First-principles data

Within r²SCAN+D3(BJ), Pt₂SnSe₆ (space group #164) (biaxially strained by +3% in the (0001) plane) is found to have a length of lattice vector a of 3.870 Å, a unit-cell parameter c of 15.91 Å, a D_calc of 7.908 g/cm^3, an avg. NN distance r_NN of 2.606 Å, a shortest Se–neighbor distance in the first coordination shell of 2.544 Å and a first-shell Se bond distance (max.) of 2.727 Å. An isolated sheet of Cr₃Se₄ was studied in DFT-PBEsol, where its density of states within about 0.2 eV of the Fermi energy equals 0.458 states/eV per atom, its degree of spin polarisation around E_F equals 92.88 % and its largest local magnetic moment (spin contribution) equals 3.285 μ_B. Nb₃CN₂ (space group #12) was studied in DFT-PBE, where its density of states within about 0.4 eV of the Fermi energy equals 0.389 states/eV per atom, its G_Hill equals 155.3 GPa, its E_VRH equals 396.8 GPa, its VRH Poisson's ratio equals 0.277, its longitudinal acoustic velocity (polycrystalline average) equals 7.927 km/s and its transverse elastic wave velocity in the polycrystal equals 4.400 km/s. Within DFT-PBEsol, Sn3S2Se (space group P-3m1) (+1% uniaxial strain along [11-20]) is found to have a length of lattice vector a of 4.115 Å, a unit-cell parameter c of 10.02 Å, a D_calc of 5.609 g/cm^3, an avg. NN distance r_NN of 2.891 Å, a shortest S–neighbor distance in the first coordination shell of 2.877 Å and a first-shell S bond distance (max.) of 2.887 Å. Sb₂GeO₅ (space group #36) was studied in DFT-PBEsol, where its calculated direct band gap equals 2.284 eV. Within MACE-MPA-0 (machine-learned potential), Ag₄NaBr₅ (space group #12) (biaxially strained by +2.4% in the (001) plane) is found to have a volume per atom of 26.1 A^3/atom. Within PET-OMAD-S+D3(BJ) (machine-learned potential), 4H-SiC (space group P63mc) (started as P63mc) is found to have a volume per atom of 10.2 A^3/atom. When SiC (R3m) is measured, the volume is 10.33 Å³/atom (diffraction). Within DFT-PBEsol, tungsten disulfide (space group #136) is found to have a D_calc of 7.624 g/cm^3, an avg. NN distance r_NN of 2.356 Å, a length of lattice vector a of 5.836 Å, a unit-cell parameter c of 3.171 Å and an average nearest-neighbor distance at the 3-coordinate S site of 2.370 Å. Measurements on WS2 (phase not stated) find a density of 7.5 g/cm³ (hexagonal). Within r²SCAN+rVV10, In3B4N7 (space group Cm) (at 2 GPa) is found to have an electron effective mass of 0.48 m_e. zirconium silicate (space group #166) (at 2 GPa) was studied in WC, where its volume per atom equals 22.3 A^3/atom. In the lab, ZrSiO4 (I41/amd) at ambient pressure shows a volume of 10.91 Å³/atom (diffraction). Within PET-OMat-S (machine-learned potential), Sn₂LaKSe₆ (space group #123) is found to have a volume per atom of 30.0 A^3/atom. TaN (space group P63/mmc) was studied in DFT (r2SCAN), where its length of lattice vector a equals 2.952 Å, its unit-cell parameter c equals 5.645 Å, its D_calc equals 15.20 g/cm^3, its avg. NN distance r_NN equals 2.213 Å, its shortest N–neighbor distance in the first coordination shell equals 2.213 Å and its first-shell N bond distance (max.) equals 2.213 Å. Measurements on it find a = 3.048, c = 4.918 Å (diffraction). Measurements on TaN (phase not stated) find a density of 14.1 g/cm³ (X-ray density). Sn₂PbBaO₆ (space group #123) was studied in DFT-PBEsol (remark: without LO-TO splitting), where its ω_max(Γ) equals 717 1/cm. ordered NaMnAs₀.₅Sb₀.₅ (space group #99) (ε = +2.4% along [110], all other strain components zero) was studied in DFT-PBE, where its magnetic moment equals 0.00 Bohr magnetons per atom. Heusler AlFe₂Mn was studied in PET-OMat-S (machine-learned potential) (remark: not the ground state), where its lowest optical-branch frequency at the BZ center (negative for an imaginary mode) equals 235.1 1/cm. YMgKN₂ (space group #115) (at 2 GPa) was studied in TPSS, where its electron effective mass equals 0.33 m_e. Li2MnF4 (space group P4322) was studied in PBE+U, where its largest local magnetic moment (spin contribution) equals 4.670 μ_B. Within DFT (r2SCAN), rhombohedral aluminum carbide (biaxially strained by +4.5% in the (0001) plane, cell otherwise fixed) is found to have an electron effective mass of 0.30 m_e. Within DFT-PBE, hcp Ru (space group P63/mmc) (+1.5% biaxial strain in the (10-10) plane) is found to have a volume per atom of 14.0 A^3/atom. When unstrained Ru (P63/mmc) is measured, the volume is 13.57 Å³/atom (diffraction). Within DFT (LDA), cubic sodium tantalate is found to have a volume per atom of 11.9 A^3/atom. In the lab, it shows a volume of 12.15 Å³/atom (diffraction). AlGaNP (space group #8) was studied in GW (G₀W₀@PBE), where its calculated bandgap energy equals 0.95 eV. HfCaO₂Se (space group #38) (at 10 GPa) was studied in DFT-PBE, where its length of lattice vector a equals 5.167 Å, its unit-cell parameter b equals 5.698 Å, its unit-cell parameter c equals 5.686 Å, its D_calc equals 6.538 g/cm^3 and its avg. NN distance r_NN equals 2.293 Å. Within PET-MAD-S 1.6 (machine-learned potential), In₆As₅Sb (space group #6) (+1.5% [010]/[100] shear strain) is found to have a total energy per atom referenced to zero strain of 0.517 meV/atom and a shear stress of 0.384 GPa. β-silicon nitride (biaxially strained by +1.5% in the (0001) plane, cell otherwise fixed) was studied in PET-OMat-S+D3(BJ) (machine-learned potential), where its total energy per atom referenced to zero strain equals 8.368 meV/atom and its avg. in-plane stress (+ = tension) equals 8.351 GPa. Within PET-OMat-S+D3(BJ) (machine-learned potential), BiSbSeTe₂ (space group #8) (remark: without LO-TO splitting) is found to have an ω_max(Γ) of 174 1/cm. GeSi₂O₆ (space group #5) (+1% axial strain in the [010] direction) was studied in DFT-PBE, where its first-shell O bond distance (max.) equals 1.755 Å and its mean lateral strain ε_lat equals -0.129 %. Within PBE+D3(BJ), NbTiS4 (space group P-6m2) (+2.25% shear strain between [11-20] and [1-100]) is found to have a density of states within about 0.2 eV of the Fermi energy of 0.533 states/eV per atom, a total energy per atom referenced to zero strain of 1.734 meV/atom and a shear stress of 1.313 GPa. Na3V6N11 (space group P4bm) (at 10 GPa) was studied in SevenNet-l3i5+D3(BJ) (machine-learned potential), where its volume per atom equals 11.0 A^3/atom. InK₃F₆ (space group #225) was studied in HSE06@PBE, where its calculated bandgap energy equals 7.34 eV. InBAs₂ (space group #160) was studied in DFT-PBE, where its density of states within about 0.2 eV of the Fermi energy equals 0.116 states/eV per atom. Within DFT-PBEsol, defect pyrochlore silver tantalate (biaxially strained by -2.4% in the (110) plane) is found to have a calculated direct band gap of 1.315 eV. CdBeSeS (space group #25) was studied in SevenNet-l3i5 (machine-learned potential), where its compression modulus equals 63 GPa.